{"formula": "Zr2CN(100) surface", "sg": "I41/amd, no. 141", "xc": "r²SCAN", "work function [eV]": 2.64}
{"formula": "MgV2B6 (magnesium vanadium boride)", "sg": "R-3m, no. 166", "case": "(10-12) facet", "xc": "r²SCAN", "work function [eV]": 4.54}
{"formula": "Au6Ge5S9", "sg": "P2221, no. 17", "xc": "r2SCAN+rVV10", "net magnetic moment μ [μB/atom]": 0.00}
{"formula": "Sc3CS2", "sg": "P-3m1", "xc": "r²SCAN", "bulk modulus B [GPa]": 119}
{"formula": "CsCuO(O2)", "sg": "P21/c, no. 14", "case": "(010) facet", "xc": "r2SCAN+U", "surface energy [J/m^2]": 0.18}
{"formula": "LiYTi2O6", "sg": "Pmc21", "xc": "r2SCAN with the gap of HSE06, with independent particles", "maximum principal long-wavelength index of refraction": 2.19, "single-oscillator energy E0 [eV]": 8.1}
{"formula": "BiTe (bismuth telluride)", "sg": "R3m, no. 160", "xc": "r2SCAN+rVV10", "E_f [eV per atom]": -0.18, "measured": "BiTe (P-3m1): formation enthalpy -34 kJ/mol (298 K, EMF of concentration cells)"}
{"formula": "CuSbTe2", "sg": "Pnma, no. 62", "xc": "r2SCAN+rVV10", "density [g/cm3]": 6.40, "energy above the lowest-energy combination of other phases [meV atom⁻¹]": 22, "cohesive energy Ec [eV per atom]": 3.07}
{"formula": "ZrTi4C5 (zirconium titanium carbide)", "sg": "R-3m, no. 166", "xc": "r²SCAN", "mean atomic volume [Å^3/atom]": 10.7}
{"formula": "Rb4Re2O9", "sg": "P1", "xc": "r2SCAN0", "remark": "without LO-TO splitting", "highest optical phonon frequency at Γ [cm⁻¹]": 978}
{"formula": "intermetallic ZrPd2Be3(21-31) surface", "sg": "P6/mmm, no. 191", "xc": "r2SCAN+rVV10", "surface energy [J/m^2]": 2.30}
{"formula": "Cs5TlSc2(BO3)4", "sg": "P1, no. 1", "xc": "r²SCAN", "calculated Eg [eV]": 3.96}
{"formula": "NiAs-type RhTe", "xc": "vdW-DF-cx", "mean atomic volume [Å^3/atom]": 19.7, "measured": "volume 19.51 Å³/atom (diffraction)"}
{"formula": "GaSiPN4", "sg": "R-3", "xc": "first-order quasi-harmonic phonons in HSE06 (with r2SCAN's k-mesh correction)", "linear CTE max abs(αi) (HSE06, T = 300 K) [10⁻⁶/K]": 2}
{"formula": "Ga3Al3O8 (gallium aluminum oxide)", "sg": "R3m, no. 160", "xc": "r²SCAN", "mean atomic volume [Å^3/atom]": 10.9}
{"formula": "InAsSe", "sg": "Pnma, no. 62", "xc": "strained cells' stresses (r2SCAN+rVV10)", "longitudinal modulus used as AMSET input [GPa]": 40}
{"formula": "CsRbZrTe3 (cesium rubidium zirconium telluride)", "sg": "Pbcm, no. 57", "case": "(100) facet", "xc": "r²SCAN", "valence band maximum below the vacuum level [eV]": 3.38}
{"formula": "Na2NiC6", "sg": "P4/mmm", "xc": "HSE", "ε(0)": 7.7}
{"formula": "Au3NbTe4", "sg": "P-43m", "case": "temperature: 900, carriers: electrons, doping: 19", "xc": "r2SCAN's bands with HSE06's correction to the gap (with spin-orbit coupling)", "calculated energy gap including spin-orbit interaction [eV]": 1.48}
{"formula": "intermetallic NaBi2", "sg": "Cmmm, no. 65", "xc": "isotropic Eliashberg theory in PBEsol", "isotropic Migdal–Eliashberg critical temperature [K]": 3.2}
{"formula": "Al2O2Se", "sg": "Cmc21, no. 36", "xc": "r2SCAN+rVV10", "mean atomic volume [Å^3/atom]": 15.3}
{"formula": "Sr4Re6O19 (strontium rhenium oxide)", "sg": "I23, no. 197", "xc": "a learned potential, Reuss's bound at 300 K, on a structure that the potential relaxed and DFT didn't", "MLFF Reuss bound on the bulk modulus at T = 300 K [GPa]": 125.5}
{"formula": "BP3O6N2", "sg": "P1, no. 1", "xc": "r2SCAN, static, by perturbation theory", "largest static nonlinear optical coefficient d for parallel polarisations [pm/V]": 1.86, "static powder d_eff [pm/V]": 1.24}
{"formula": "CuPtO2 (copper platinum oxide)", "sg": "Pmna, no. 53", "case": "temperature: 300", "xc": "Boltzmann equation in r2SCAN+U", "mean relative phonon linewidth at 300 K (BTE, r2SCAN+U) [%]": 0.60, "relative contribution of phonon coherences to the lattice thermal conductivity at 300 K (BTE, r2SCAN+U) [%]": 0.21}
{"formula": "TiOSe(110) surface", "sg": "I4/m, no. 87", "xc": "r2SCAN+rVV10", "work function [eV]": 5.73}
{"formula": "Rh2Ge (rhodium germanide)", "sg": "Fm-3m, no. 225", "xc": "r²SCAN", "E_f [eV per atom]": -0.39}
{"formula": "Cu4Si5S8", "sg": "I-4m2, no. 119", "xc": "an NMR calculation (GIPAW in r2SCAN-L)", "maximum ²⁹Si NMR span Ω [ppm]": 105}
{"formula": "ScHf2Ir2PtSb3", "sg": "P3m1", "xc": "r²SCAN", "bulk modulus B [GPa]": 152}
{"formula": "SrNi9", "sg": "P-1", "xc": "r²SCAN", "shear elastic modulus [GPa]": 29, "E [GPa]": 78}
{"formula": "Gd2Si2O7", "sg": "Fd-3m, no. 227", "xc": "r2SCAN, with HSE06's ε∞", "highest Γ-point phonon frequency including LO–TO splitting [cm⁻¹]": 780}
{"formula": "Al5BO5", "sg": "R3, no. 146", "xc": "r²SCAN", "calculated direct band gap [eV]": 3.16}
{"formula": "LaTiSbO6", "sg": "P6322, no. 182", "xc": "PBEsol, Reuss's bound at 300 K", "BR (300 K, PBEsol) [GPa]": 135.6}